Computed values

With PBEsol, we obtain for fluorite cadmium fluoride a V/N of 13.0 Å3/atom. When CdF2 (Fm-3m) is measured, the volume is 13.03 Å³/atom (diffraction). With PET-OMat-S (machine-learned potential), we obtain for Ti2HfCN2 (Immm) a V/N of 10.6 Å3/atom. With SevenNet-0 (machine-learned potential), we obtain for Hg2Mg2SeTe3 (Pm) a V/N of 34.0 Å3/atom. Calculations on GeSi5 (P3m1) (+2% uniaxial strain parallel to [0001]) with GFN1-xTB (tight binding) yield a V/N of 22.6 Å3/atom. With PBEsol, we obtain for KI (Pm-3m) (+0.8% biaxial strain in the (110) plane) a V/N of 38.2 Å3/atom. Experimentally, unstrained KI (Fm-3m) has a volume of 43.78 Å³/atom (diffraction). Calculations on TaOSe (Cmmm) with r2SCAN yield a V/N of 16.5 Å3/atom. Calculations on LiAlO2 (P3m1) with SevenNet-0 (machine-learned potential) yield a V/N of 10.4 Å3/atom. In experiments on LiAlO2 (P41212), the volume is 10.43 Å³/atom (345 K, diffraction). Calculations on hexagonal tungsten mononitride (P-6m2) ((0001) plane strained biaxially by -1%) with WC yield a V/N of 10.1 Å3/atom. As measured, unstrained WN (P-6m2) has a volume of 10.23 Å³/atom (diffraction).